When Rb$_2$Te$_3$ (Pnma, orthorhombic) is calculated with r2SCAN+rVV10, the cell volume per atom is 40.1 A^3/atom. As measured, Rb2Te3 (Pnma) has a volume of 40.83 Å³/atom (diffraction).
We ran HSE on Ag$_2$AlBSe$_4$ (I$\bar{4}$, tetragonal) and found that its calculated minimum vertical gap between the valence and conduction bands is 2.41 eV, its density ρ is 5.39 g/cm³ and its E$_{compound}$ − E$_{competing}$ phases is 32 meV/atom.
When SrZn$_2$O$_3$ (Cmc2$_1$, orthorhombic) is calculated with r2SCANh, the calculated minimum vertical gap between the valence and conduction bands is 3.00 eV, the density ρ is 5.23 g/cm³ and the E$_{compound}$ − E$_{competing}$ phases is 23 meV/atom.
We ran r2SCAN, for the best-conducting or the mean polarisation on Zr$_5$Ge$_4$ (P4$_1$2$_1$2, tetragonal) (remark: above a zero of ε1 at 0.95 eV that is too damped to count) and found that its ħω_p of the lowest plasmon (most conductive polarisation or polarisation average) is 17.88 eV.
When Ba$_3$Sc$_2$WO$_9$ (P$\bar{3}$m1, trigonal) is calculated with r2SCANh, the cell volume per atom is 13.9 A^3/atom.
We ran HSE06+D3 on Si$_2$Te (Cmcm, orthorhombic) and found that its E$_f$ is 0.01 eV atom⁻¹.
When CuAu-I ordered InGaAs$_2$ is calculated with Boltzmann equation in r2SCAN, the off-diagonal fraction κ$_{OD}$/κ$_L$ at room temperature (BTE, r2SCAN) is 0.24 %, the κ$_L$,max/κ$_L$,min at room temperature (r2SCAN, BTE) is 1.15, the smallest principal value of the lattice thermal conductivity tensor at room temperature from the Boltzmann transport equation with r²SCAN is 19.32 W/(m·K), the average relative linewidth ⟨Γ/ω⟩ at room temperature from the r2SCAN phonon Boltzmann equation is 0.80 % and the mean phonon thermal conductivity at room temperature calculated with the r2SCAN functional is 21.2 W/(m·K). As measured, In0.5Ga0.5As (alloy, F-43m) has a thermal conductivity of 0.05 W/(cm K) (polycrystal, lattice part, minimum of the alloy series).
We ran r²SCAN on Nd$_2$Hg$_5$ (Ibam, orthorhombic) and found that its density ρ is 12.03 g/cm³, its E$_{compound}$ − E$_{competing}$ phases is 14 meV/atom and its DOS(E$_F$) is 0.41 per eV per atom.
When KSrNb$_2$O$_6$F (Ima2, orthorhombic) is calculated with r²SCAN, the calculated band-gap energy is 3.71 eV.
We ran Boltzmann equation in r2SCAN, with Mg's mass set to 65.4 on BiMgO$_3$ (R3, rhombohedral) (temperature: 300, mass of: Mg, mass: 65.4) and found that its Tr(κ$_{ph}$)/3 at room temperature from the phonon Boltzmann equation at the r2SCAN level, with one atomic species assigned a different mass is 3.55 W/(m·K), its lattice thermal conductivity along the most conductive direction at room temperature (BTE, r2SCAN, atomic mass of one element changed) is 3.62 W/(m·K), its κ$_{lat}$ along the lowest-conductivity axis (T = 300 K, BTE, r²SCAN, mass of one atomic species changed) is 3.52 W/(m·K), its r2SCAN-BTE phonon thermal conductivity anisotropy factor (highest/lowest direction) at room temperature after changing the atomic mass of one element is 1.03, its r2SCAN BTE isotope-pure κ$_{ph}$ at room temperature, averaged over directions, with one element assigned a different mass is 3.56 W/(m·K) and its mean relative phonon linewidth at room temperature (BTE, r2SCAN, one element's mass changed) is 3.40 %.
When the (001) surface of β′-MoO3 (P21/c) is calculated with r²SCAN, the valence band maximum below the vacuum level is 8.03 eV. In experiments on MoO3 (Pnma), the ionisation energy is 9.5 eV.
When Fe2IrGa (F-43m) (transition: Curie) is calculated with r2SCAN linear response, the mean-field Curie temperature from linear-response theory is 1375 K, the paramagnetic Curie temperature θ$_p$ from linear-response theory is 1375 K and the energy width of the spin-wave dispersion from a linear-response (LR) calculation is 451 meV.